Y4Sc3S8 (I4/mmm) by DFT-PBEsol => modulus of rigidity 55 GPa, modulus of elasticity 137 GPa
Sr8Sb5Br (I-4) by r2SCAN+rVV10 => calculated density 4.71 g/cm^3, E_hull (compound itself excluded from the hull) 7 meV atom⁻¹, atomization energy per atom 3.63 eV atom⁻¹
monocalcium gallate (CaGa2O4) (Cmcm), (130) face by DFT-r2SCAN => CH4 adsorption energy ΔE_ads in the molecular state from r2SCAN -0.16 eV
Sr4LaBiTe4 (I4/m) by r2SCAN+rVV10 => calculated density 5.42 g/cm^3, E_hull (compound itself excluded from the hull) 38 meV atom⁻¹, atomization energy per atom 4.29 eV atom⁻¹
scandium digermanide (ScGe2) (Cmcm) by DFT-PBEsol => mean E_vac for a set of vacancies 1.50 eV
Lu2HgSe2S2 (R-3m), (0001) surface by HSE06, as a correction to r2SCAN+rVV10 (remark: the crystal distorts in a learned potential) => HSE06 E_vac − E_VBM at the most stable surface 7.27 eV, EA (HSE06) 5.18 eV
Be6Al2O9 (P-31m) by DFT-r2SCAN => calculated density 3.28 g/cm^3, atomization energy per atom 6.29 eV atom⁻¹
Hf12PdZn4Bi2 (Cmmm) by r2SCAN+rVV10 => atomic volume 21 Å3/atom
La6PtBr10 (P-1) by r2SCAN+rVV10 => net magnetization 0.0 Bohr magnetons per atom
NaLiHfZr3N6 (P3112), (2-1-14) surface by DFT-PBEsol => IP 4.0 eV
Ca8AuB5N10 (P4/mmm) by DFT-HSE06 => theoretical minimum direct band gap 2.90 eV, theoretical band gap with SOC 2.17 eV
Al2Ge5O13 (P-1) by r2SCAN+rVV10 => formation energy from the elements -2.3 eV atom⁻¹
PdRuO4 (Cmmm) by DFT-r2SCAN => atomic volume 11 Å3/atom
thorium monotelluride (ThTe) (I41md) by r2SCAN+rVV10 => calculated density 9.39 g/cm^3, E_hull (compound itself excluded from the hull) 64 meV atom⁻¹, atomization energy per atom 5.64 eV atom⁻¹, density of states at the Fermi level 0.27 per eV per atom [measured: ThTe (CsCl type, Pm-3m): density = 10.65 g/cm³ (X-ray density)]
Pt9As8 (111) surface (Fm-3m) by r2SCAN+rVV10 => surface energy per unit area 1.1 J/m2
In9Sn7PTe15 (R-3m) by r2SCAN+rVV10 => bulk elastic modulus 48 GPa
AgPN2 (I-42d) by DFT-r2SCAN => theoretical bandgap 2.4 eV
BaCoSi3O9 (P-6c2) by DFT-r2SCAN => bulk elastic modulus 132 GPa
indium(III) borate (InBO3) (P-31c), (10-12) face by DFT-r2SCAN => IP 7.2 eV
YCuS2 (C2/m) by r2SCAN+rVV10 => atomic volume 20 Å3/atom [measured: YCuS2 (Pnma): volume = 21.06 Å³/atom (diffraction)]
CsTaN2 (I-42d) by r2SCAN+rVV10 => calculated density 6.79 g/cm^3, E_hull (compound itself excluded from the hull) -255 meV atom⁻¹, atomization energy per atom 5.85 eV atom⁻¹
ZnScGaO4 (P2/m) by DFT-r2SCAN => calculated density 5.12 g/cm^3, E_hull (compound itself excluded from the hull) 30 meV atom⁻¹, atomization energy per atom 5.40 eV atom⁻¹
V9W3Fe4Sb2 (Imm2) by DFT-r2SCAN => calculated density 9.07 g/cm^3, E_hull (compound itself excluded from the hull) 127 meV atom⁻¹, atomization energy per atom 5.04 eV atom⁻¹, density of states at the Fermi level 0.52 per eV per atom
Y4Rh3O4(OH)2Se2S2 (P-3m1) by r2SCAN+D4 => formation energy from the elements -2.2 eV atom⁻¹
MgZr16HgC8Te6 (P-6) by DFT-r2SCAN => formation energy from the elements -0.9 eV atom⁻¹
erbium oxide fluoride (ErOF) (Pnma), (100) face by DFT-r2SCAN (remark: 4f levels left out) => IP 6.5 eV
YThSi2 (P21/m) by DFT-r2SCAN => modulus of rigidity 56 GPa, modulus of elasticity 142 GPa
AlWO4 (C2/m) by DFT-r2SCAN => energy gain on self-trapping of an excess electron 0.42 eV, electron polaron level below the CBM 1.08 eV
Hf2Ni2InSb (I-42d), neutral nickel vacancy (V_Ni) by DFT-r2SCAN => vacancy-induced Δμ_tot 0.00 μ_B
RbAuO2 (Cmcm) by DFT-r2SCAN => calculated density 6.03 g/cm^3, E_hull (compound itself excluded from the hull) -116 meV atom⁻¹, atomization energy per atom 3.35 eV atom⁻¹ [measured: density = 6.2 g/cm³ (KCuO2 type, X-ray diffraction)]
niobium monoarsenide (NbAs) (Pmmn), (001) face by DFT-PBEsol => surface energy per unit area 1.1 J/m2
BaCu2TiS4 (P2221) by r2SCAN+rVV10 => formation energy from the elements -1.4 eV atom⁻¹